Computed values

Q: What does HSE06 give for O₁₃Se₃Zn₄ (F4̄3c, #219)?
A: The magnetic moment is 0.00 μB per atom.

Task: estimate the r²SCAN result for HfO₅TiZn (Pmma, #51).
Answer: magnetic moment 0.00 μB per atom

Q: What does r²SCAN give for MoNd₂O₁₄Te₄ (P1̄, #2)?
A: The volume is 16.1 Å³ per atom.
Experimentally, MoNd2O14Te4 (P-1) has a volume of 15.83 Å³/atom (293 K, diffraction).

Q: What does r2SCANh give for FeSbO4 (P2/c)?
A: The largest atomic moment is 3.98 μB, the magnetisation is 0.00 T and the lead of parallel spins over the best other order is -13 meV per magnetic atom.

Q: What does HSE06 give for AsCu₃Se₃W (R3m, #160)?
A: The calculated band gap is 1.51 eV.

Task: estimate the r²SCAN result for Ba₃FeMo₂O₁₂ (C2/c, #15).
Answer: formation energy -2.46 eV per atom

Task: estimate the r²SCAN result for O₃SiSn (P2/c, #13).
Answer: bulk modulus 83 GPa

Q: What does HSE06 give for NbO₄Tl (P2/c, #13)?
A: The magnetic moment is 0.00 μB per atom.

Task: estimate the r2SCAN+rVV10 result for Cl₄I₂K₂PbSn (1 0 0) (P2₁/c, #14).
Answer: ionization energy 5.39 eV

Task: estimate the r²SCAN result for Ba₂HfO₆Zr (1 0 0) (Fm3̄m, #225).
Answer: surface energy 1.21 J/m²

Task: estimate the r²SCAN result for B₆V₅ (Cmmm, #65).
Answer: resistivity times mean free path 11.9 10⁻¹⁶ Ω m², resistivity times mean free path, along the best axis 11.2 10⁻¹⁶ Ω m², resistivity times mean free path, along the worst axis 12.4 10⁻¹⁶ Ω m² and spin polarisation of the current, negative for the minority spin 0.00 %

Task: estimate the HSE06 result for CaO₂₈Si₈TcY₆ (P1, #1).
Answer: calculated band gap 3.73 eV

Q: What does PBEsol give for Al₇LiN₆O₂ (P2/m, #10)?
A: The mean surface energy of the equilibrium shape is 1.05 J/m², the share of the equilibrium shape on its main form of face is 67 %, the flatness of the equilibrium shape is 4.37, the elongation of the equilibrium shape is 1.09, the sphericity of the equilibrium shape is 0.63 and the formation energy of a 5 nm particle is -1.647 eV per atom.

Q: What does r2SCAN+rVV10 give for As₂BeSr₂ (Ibam, #72)?
A: The formation energy is -1.12 eV per atom.

Q: What does r2SCAN+D4 give for NiSeTe (Pmn2₁, #31)?
A: The shear modulus is 41 GPa and the Young's modulus is 103 GPa.

Q: What does HSE06 give for MgZrF6 (P312)?
A: The calculated band gap is 9.17 eV.